Calculated properties

optB86b-vdW predicts that GaCu$_{5}$ (space group Cmmm) has a density of states within about 0.2 eV of the Fermi level of 0.313 states/eV per atom.
PET-MAD-S 1.6 (machine-learned potential) predicts that rocksalt niobium monocarbide (space group Fm$\bar{3}$m) has a volume of 11.4 Å³/atom. Measurements on NbC (Fm-3m) find a volume of 11.16 Å³/atom (diffraction).
SCAN0 gives high-pressure clinoenstatite (magnesium metasilicate) a calculated band gap of 7.82 eV. In experiments on MgSiO3 (enstatite, Pbca), the band gap is 8.8 eV (300 K, normal-incidence specular reflectance).
r²SCAN+D3(BJ) predicts that C$_{11}$H$_{20}$N$_{2}$Se$_{3}$ (space group P1) has a calculated band gap of 1.94 eV.
HSE06 hybrid DFT gives AlTlAgLiS$_{4}$ (space group I$\bar{4}$) an energy of formation of -0.80 eV/atom.
r²SCAN+D3(BJ) gives C$_{22}$H$_{24}$S$_{2}$ (space group P$\bar{1}$) (under an applied pressure of 2 GPa) (remark: doubtful) a hole mass (harmonic mean over directions) of 1.971 m_e.
OFR2 gives Zn$_{4}$AuHf (space group P6/mmm) (-1.6% uniaxial deformation along [0001]) a volume of 15.3 Å³/atom.
r2SCAN meta-GGA predicts that Mo$_{15}$W (space group Pm$\bar{3}$m) has a density of states within about 0.4 eV of the Fermi level of 0.614 states/eV per atom.
PBEsol+D3(BJ) gives Zn$_{4}$Cd$_{2}$Mg$_{6}$Te$_{3}$Se$_{9}$ (space group Pm) a mean electron mass of 0.11 m_e.
r2SCAN meta-GGA gives FeLa$_{2}$LiO$_{6}$ (space group R$\bar{3}$) (-1% (11$\bar{2}$0) biaxial strain) (remark: not the ground state) a largest spin moment on one atom of 2.449 μB, an energy relative to the unstrained cell of 1.802 meV/atom and a mean in-plane stress, positive in tension of -2.658 GPa.
B3LYP gives Cd$_{6}$S$_{5}$Te (space group R3) a calculated band gap of 2.13 eV.
r2SCAN meta-GGA predicts that SnCs$_{2}$BrCl$_{3}$I$_{2}$ (space group Aem2) has a volume of 38.3 Å³/atom.